r2SCAN+rVV10 gives HgLi3Se (No. 129) a ΔHf of -0.92 eV atom⁻¹. PBEsol gives SnNiLi (No. 194) a ΔHf of -0.34 eV atom⁻¹. HSE06 predicts that HgBaO2 (No. 166) has a ΔHf of -1.66 eV atom⁻¹. r2SCAN+rVV10 predicts that YbB2S4 (No. 97) has a ΔHf of -1.05 eV atom⁻¹. HSE06 predicts that NaMoO3F (P21/m) has a ΔHf of -2.22 eV atom⁻¹. r2SCAN gives Ir3RuB (No. 160) a ΔHf of -0.08 eV atom⁻¹. r2SCAN+rVV10 gives PbTe2 (I4/mcm) a ΔHf of -0.28 eV atom⁻¹. r2SCAN predicts that CuGaTe2 (P-4m2) has a ΔHf of -0.34 eV atom⁻¹. Experimentally, CuGaTe2 (I-42d) has a formation enthalpy of -168.2 kJ/mol. r2SCAN gives Ga2Y (No. 191) a ΔHf of -0.77 eV atom⁻¹. In experiments on Ga2Y (P6/mmm), the formation enthalpy is -204 kJ/mol (give or take 0.024, by direct synthesis calorimetry). r2SCAN predicts that VNbRb2O6 (No. 12) has a ΔHf of -2.61 eV atom⁻¹. r2SCAN predicts that MoScC2 (No. 194) has a ΔHf of -0.45 eV atom⁻¹. r2SCAN gives Ir2CuTe4 (No. 10) a ΔHf of -0.22 eV atom⁻¹. r2SCAN gives HfTiIr6 (P4/mmm) a ΔHf of -0.81 eV atom⁻¹. PBE predicts that CoCeSi2 (No. 63) has a ΔHf of -0.78 eV atom⁻¹. r2SCAN gives BaZnIn3 (I4mm) a ΔHf of -0.48 eV atom⁻¹. r2SCAN+rVV10 gives ZnMoO4 (P2/c) a ΔHf of -2.03 eV atom⁻¹. In experiments on ZnMoO4 (P-1), the formation enthalpy is -1139.7 kJ/mol.